Calculated properties

At the r2SCAN level, hexagonal TaWNi₆ (#187) (-1.6% equibiaxial strain in (0001)) shows a strain perpendicular to the (0001) plane of 1.128 %. At the LDA level, a nanosheet of Bi₃P₄ shows a mean distance to the closest neighbouring atom of 2.729 angstrom, a vertical distance between the top and bottom atoms of 10.17 angstrom, an a-axis lattice constant of 3.890 angstrom and a d_avg (P site to first-shell neighbours) of 2.818 angstrom. When NaAgO (I4/mmm) is measured, the volume is 17.43 Å³/atom (diffraction). At the PBEsol level, tetragonal NaAgO (#139) shows a volume of 17 Å³ per atom. At the GW (G0W0@PBE) level, trigonal ordered MgSe₀.₂₅Te₀.₇₅ (#156) shows a theoretical Eg^dir of 3.347 eV. According to PBEsol, trigonal Co₃Pd₄Sn₄ (#156) has a near-Fermi-level density of states (DOS, window half-width ≈ 0.4 eV) of 0.826 states/eV per atom, a near-EF spin polarization of -3.44 % and a largest atomic spin magnetic moment of 0.743 μB. In the lab, AlP (F-43m) shows a Knoop hardness of 500 kgf/mm² (zincblende, 300 K) and a Debye temperature of 687 K (300 K). At the PBE level, zinc-blende aluminum phosphide (#216) shows a νH of 0.261, a calculated Vickers hardness (empirical relation) of 7.117 GPa, a vL (polycrystal) of 7.946 km/s, a vt (polycrystal) of 4.520 km/s and a Debye characteristic temperature from elastic data of 543.5 K. At the WC level, ScGaNb2O8 (C222) (remark: doubtful: it includes the strain energy of another functional's geometry) shows a formation enthalpy of -2.8 eV per atom. At the PET-MAD-S 1.6 (machine-learned potential) level, trigonal GaAlNAs (#156) (lattice parameters set to GaAlNP values) shows a lowest zone-center optical phonon frequency (negative if imaginary) of 122.8 cm⁻¹. According to LDA, tetragonal NaLiAsPN₄ (#82) (remark: doubtful) has a directionally averaged hole effective mass (harmonic mean) of 1.366 m_e. According to PET-OMAD-S (machine-learned potential), orthorhombic W₂MoO₉ (#65) (+1% equibiaxial strain in (001)) has a volume of 15 Å³ per atom. According to PBEsol, layered perovskite Sr₂MoO₄ (#139) (+1.2% [110] uniaxial strain) has a near-Fermi-level density of states (DOS, window half-width ≈ 0.2 eV) of 0.367 states/eV per atom, a total energy per atom referenced to zero strain of 1.026 meV atom⁻¹ and a longitudinal stress in uniaxial tension (+) or compression (−) of 1.981 GPa. At the GFN1-xTB (tight binding) level, W4S5Se3 (Pm) (Pm order with 18% unlike pairs) shows a volume of 18 Å³ per atom. According to rSCAN, Au5CuSn6 (P-3m1) has a theoretical band-gap energy of 0.0 eV. At the r2SCAN level, orthorhombic ordered Si₀.₇₅Ge₀.₂₅O₂ (#47) (+1% [100] uniaxial strain) shows an a-axis lattice constant of 2.751 angstrom, a b-axis length of 5.970 angstrom, a cell parameter along the c axis of 6.001 angstrom, a mass per unit volume of 4.800 g/cc, a mean distance to the closest neighbouring atom of 1.787 angstrom and a smallest first-neighbour distance of oxygen of 1.763 angstrom. At the PBEsol level, a nanosheet of W₂MoTe₂SSe₃ shows a directionally averaged hole effective mass (harmonic mean) of 0.546 m_e. At the AM05 level, tetragonal KYTi₂O₆ (#121) (lattice parameters set to KYSn₂O₆ values) shows a theoretical Eg^dir of 1.778 eV. According to r²SCAN+rVV10, trigonal Ga₅InN₆ (#156) (-1% equibiaxial strain in (0001)) has a theoretical band-gap energy of 1.1 eV. At the PBEsol level, tetragonal ordered Hf₀.₇₅Zr₀.₂₅O₂ (#115) (+2% equibiaxial strain in (110)) (remark: doubtful) shows a directionally averaged hole effective mass (harmonic mean) of 1.241 m_e. According to PBE, tetragonal Ba₂Fe₂OS₂F₂ (#139) has a magnetic moment per atom of 0.9 Bohr magnetons per atom. At the PBE level, tetragonal Ca₂PbP₂ (#115) shows a theoretical Eg^dir of 0.615 eV. According to HSE06, monoclinic PaOBr₃ (protactinium oxytribromide) (#12) (under +3.6% shear between [100] and [010]) has a theoretical band-gap energy of 3.1 eV. At the r2SCAN level, rhombohedral Ni₃Au₃Sn₂ (#166) (-1.5% equibiaxial strain in (112̄0)) shows a near-Fermi-level density of states (DOS, window half-width ≈ 0.2 eV) of 0.424 states/eV per atom, a total energy per atom referenced to zero strain of 1.850 meV atom⁻¹ and an average in-plane stress (tensile positive) of -1.445 GPa. At the PBEsol level, hexagonal YAlSe₃ (#194) shows a volume of 25 Å³ per atom. According to PBE+D3(BJ), monoclinic CdPTe₃ (#12) (-4.5% equibiaxial strain in (001)) has a distance from cadmium to the furthest atom in its first coordination sphere of 2.957 angstrom and a strain perpendicular to the (001) plane of 2.435 %. At the r2SCAN level, orthorhombic HgPbSSe (#25) (remark: doubtful) shows a directionally averaged hole effective mass (harmonic mean) of 0.893 m_e. According to PBEsol, orthorhombic KScTi₂O₆ (#38) has a mass per unit volume of 3.909 g/cc, a mean distance to the closest neighbouring atom of 1.962 angstrom, an a-axis lattice constant of 7.635 angstrom, a b-axis length of 5.415 angstrom, a cell parameter along the c axis of 5.668 angstrom and an average of the 5 shortest interatomic distances from the Sc site of 2.153 angstrom. According to PBE+U, monoclinic Gd₄Pd₄Ge₃ (#15) has an a-axis lattice constant of 21.59 angstrom, a b-axis length of 5.625 angstrom, a cell parameter along the c axis of 7.967 angstrom and an angle between the a and c axes of the conventional cell of 109.3 degrees. At the PBE level, tetragonal K₂In₂IClBr₂ (#99) shows a formation enthalpy of -1.2 eV per atom. According to PBE, hexagonal Li₃Bi (lithium bismuthide) (#194) (-2.4% [0001] uniaxial strain) has a volume of 21 Å³ per atom. At the PET-OMat-S (machine-learned potential) level, trigonal BaCa₂Sb₂ (#164) (lattice parameters set to BaCa₂Bi₂ values) shows a Voigt–Reuss–Hill shear modulus of 15.52 GPa, a VRH Young's modulus of 38.33 GPa, an elastic constant C11 of 45.57 GPa, an elastic constant C12 of 17.52 GPa, an elastic constant C13 of 14.38 GPa and an elastic constant C33 of 35.64 GPa. According to PBEsol, tetragonal Ce₂TiAlO₆ (#123) has a volume of 11 Å³ per atom. According to HSE06@PBE, a sheet of Hg3AsSe4I (+2% biaxial strain in its plane) (remark: doubtful) has an electron affinity of 3.6 eV.